* HfSn$_{2}$S$_{5}$Se (space group P3m1): r2SCAN+D3(BJ)+SOC average volume per atom 23.3 Å^3/atom
* KGaSnSeS$_{3}$ (space group P1), in the unit cell of KGaGeSeS$_{3}$: HSE06 average nearest-neighbor distance 2.423 Å, average of the 4 shortest interatomic distances from the Sn site 2.439 Å
* Tl$_{2}$PdClBr$_{3}$ (space group Amm2): HSE06 formation energy per atom -0.87 eV atom⁻¹
* Ta$_{4}$RhCu (space group Cmmm): HSE06 incompressibility 219 GPa
* TiRh$_{2}$Zn (space group Pmmm): HSE06 (remark: without LO-TO splitting) highest optical phonon frequency at Γ 306 cm-1
* SrBi$_{2}$O$_{6}$ (space group P$\bar{3}$1m), (10$\bar{1}$0) biaxial strain, ε = +4.5%: vdW-DF-cx computed bandgap energy 0.80 eV [observed: unstrained SrBi2O6 (P-31m): optical gap 2.0 eV (diffuse reflectance)]
* W$_{3}$Rh$_{2}$Pt (space group P4/mmm): HSE06 lowest zone-center optical phonon frequency (negative if imaginary) 82.41 cm-1
* W$_{2}$IrCu (space group I4/mmm): AM05 DOS near E$_{F}$ (about ±0.2 eV) 1.071 states/eV per atom, average band velocity magnitude at E$_{F}$ 3.241 10⁵ m/s
* Ag2CuSiS4 (space group I-4): HSE06 lowest zone-center optical phonon frequency (negative if imaginary) 49.15 cm-1
* YCo$_{4}$Ga (space group F$\bar{4}$3m), uniaxial strain ∥ [001]: -3%: PET-OMat-S (machine-learned potential) lowest zone-center optical phonon frequency (negative if imaginary) 104.3 cm-1
* WZrGe2 (space group P-6m2): optB88-vdW (remark: doubtful) DOS near E$_{F}$ (about ±0.2 eV) 0.585 states/eV per atom
* ordered Ga$_{0.5}$Al$_{0.5}$Sb (space group P3m1), uniaxially strained by +2% along [0001], zero transverse strain: WC strain energy per atom 3.980 meV atom⁻¹, uniaxial stress (tension positive) 2.119 GPa
* CsCd4Bi3 (space group P4/mmm): HSE06 average volume per atom 34.6 Å^3/atom
* strontium oxide (SrO) (space group P6$_{3}$mc): r2SCAN+D3(BJ)-ATM average volume per atom 21.5 Å^3/atom [observed: SrO (Fm-3m): volume 17.19 Å³/atom (298 K, diffraction)]
* ordered In$_{0.625}$Al$_{0.375}$N (space group Cm): HSE06 computed bandgap energy 1.60 eV
* Sr2Ga3Al4Si (space group P-4m2): LDA computed bandgap energy 0.00 eV